Crystal & Space group & System & Theory & Remark & Result & lab value \\
\hline
In$_2$Al$_5$As$_4$Bi$_3$ & R3m, #160 & +1.6% uniaxial strain along [1-100], other dimensions held & HISS & - & strain energy 2.505 meV/atom; longitudinal stress in uniaxial tension (+) or compression (−) 1.726 GPa & - \\
MoPd2Zn & I4/mmm & - & MACE-MPA-0 (machine-learned potential) & - & formation energy per atom -0.04 eV per atom & - \\
BaGaH$_5$ & F-43m, #216 & - & PBEsol+D3 & - & atomic volume 11.2 Å³/atom & - \\
In$_2$PbBr$_6$ & R3, #146 & - & rVV10 & - & average electron effective mass 0.41 m_e & - \\
anatase-type zirconia & I4$_1$/amd, #141 & - & AM05 & - & calculated minimum direct energy gap 4.090 eV & ZrO2 (monoclinic, P21/c): smallest direct gap 5.3 eV (electron energy loss spectroscopy) \\
CrMo$_2$Ir$_6$Zn$_3$ & Cmmm, #65 & - & DFT (PBEsol) & - & incompressibility 267 GPa & - \\
RbKAuP & P2$_1$/m, #11 & - & DFT (r2SCAN) & - & hole effective mass (harmonic mean over directions) 1.631 m_e & - \\
MgHfAg$_4$ & Cmmm, #65 & at 1.5 GPa & DFT (r2SCAN) & - & longest center-to-vertex distance in the Hf coordination polyhedron 2.962 Å; ΔV/V -1.350 % & - \\
Zr$_2$Ge & P4/nmm, #129 & - & DFT (r2SCAN) & - & D$_{calc}$ 7.002 g/cm³; mean nearest-neighbour (NN) spacing 2.805 Å; lattice constant a 3.955 Å; c 7.737 Å; mean radius of the first coordination shell around the zirconium site 2.855 Å & - \\
ordered Ge$_{0.5}$Sn$_{0.5}$S$_{0.75}$Se$_{0.25}$ & Pm, #6 & - & DFT (PBEsol) & - & atomic volume 22.1 Å³/atom & - \\
TiTaNbRu3 & P4mm & - & r2SCAN+rVV10 & - & formation energy per atom -0.49 eV per atom & - \\
Y2O2BrI & P4mm & - & rVV10 & - & average electron effective mass 0.51 m_e & - \\
Y3PtNi2 & P4/mmm & - & DFT (PBEsol) & - & min. optical phonon freq. at Γ (imag. as negative) 57.74 cm⁻¹ & - \\
Nb3Mo2Pd & P4/mmm & - & BLYP & doubtful: it includes the strain energy of another functional's geometry & formation energy per atom -0.12 eV per atom & - \\
copper germanide (Cu$_3$Ge) & P6$_3$/mmc, #194 & - & WC & - & density of states within about 0.2 eV of the Fermi energy 0.258 states/eV per atom; relative energy E$_{rel}$ (reference: Pm-3m structure) -24.02 meV/atom & - \\
TaAgGa & P4/nmm, #129 & - & DFT (r2SCAN) & - & density of states within about 0.2 eV of the Fermi energy 0.506 states/eV per atom; ħω_p (directional average) 4.370 eV; in-plane Drude plasma frequency 5.148 eV; bare c-axis plasma frequency ω$_p$,c 2.069 eV; direction-averaged resistivity scaling figure of merit (ρ$_{0λ}$) 13.72 10⁻¹⁶ Ω m²; bulk resistivity × MFP, basal plane 10.07 10⁻¹⁶ Ω m² & - \\
Ga3AsS2 & Immm & - & DFT (LDA) & doubtful: it includes the strain energy of another functional's geometry & formation energy per atom -0.41 eV per atom & - \\
InFeB2O6 & R-3 & - & mTASK & not the ground state & net spin moment 0.50 μB per atom & - \\
akimotoite (MgSiO3) & R-3 & -0.75% uniaxial strain along [1-100] & rigid-ion Morse (force field) & - & atomic volume 9.2 Å³/atom & unstrained MgSiO3 (R-3): volume 8.75 Å³/atom (diffraction) \\
magnesium tin nitride (MgSnN$_2$) & Cm, #8 & - & SevenNet-l3i5+D3(BJ) (machine-learned potential) & - & polycrystalline shear modulus in the Voigt-Reuss-Hill approximation 55.32 GPa; VRH Young's modulus 143.6 GPa; ν (Hill average) 0.298; aggregate compressional wave velocity V$_P$ 6.152 km/s; polycrystalline transverse sound velocity 3.301 km/s; Debye temperature from elastic constants 455.5 K & - \\
W$_2$Ta & Cmmm, #65 & - & DFT (r2SCAN) & - & density of states within about 0.2 eV of the Fermi energy 0.415 states/eV per atom & - \\
Ti$_2$RhN & R-3m, #166 & - & r2SCAN+SOC & - & calculated band gap E$_g$ 0.00 eV & - \\
1T-palladium diselenide & P-3m1, #164 & at 1 GPa & optPBE-vdW & - & atomic volume 20.5 Å³/atom & PdSe2 (Pbca) at ambient pressure: volume 21.20 Å³/atom (diffraction) \\
Ga$_2$Al$_4$N$_3$As$_3$ & P3m1, #156 & - & DFT (PBEsol) & - & formation energy per atom -0.38 eV per atom & - \\
MgSnF6 & C2/m & - & DFT (r2SCAN) & - & static relative permittivity 4.6 & - \\
Bi$_{12}$SnO$_{20}$ & I23, #197 & -2.4% uniaxial strain along [111] & DFT (r2SCAN) & - & strain energy 2.106 meV/atom; longitudinal stress in uniaxial tension (+) or compression (−) -1.715 GPa & - \\
ordered Sr$_{0.25}$Ca$_{0.75}$O & Pm-3m, #221 & +1% biaxial strain in the (001) plane & PBEsol+D3(BJ) & without LO-TO splitting & highest phonon wavenumber at q = 0 (without LO–TO splitting) 417 cm⁻¹ & - \\
NaRhS2 & P-3m1 & +2% uniaxial strain along [11-20], other dimensions held & DFT (PBEsol) & - & strain energy 3.314 meV/atom; longitudinal stress in uniaxial tension (+) or compression (−) 3.003 GPa & - \\
ordered Mg$_{0.2}$Hg$_{0.8}$S$_{0.2}$Te$_{0.8}$ & Imm2, #44 & - & SOGGA11 & without LO-TO splitting & highest phonon wavenumber at q = 0 (without LO–TO splitting) 257 cm⁻¹ & - \\
LaAg$_4$ & I4/mmm, #139 & - & DFT (LDA) & - & density of states within about 0.4 eV of the Fermi energy 0.443 states/eV per atom & - \\
CsBC & P-6m2, #187 & - & DFT (PBEsol) & - & formation energy per atom 0.71 eV per atom & - \\
Cu$_2$SiS$_3$ & Imm2, #44 & - & hybrid DFT (HSE06) & - & calculated band gap E$_g$ 1.22 eV & Cu2SiS3 (Cc): band gap 2.56 eV (powder) \\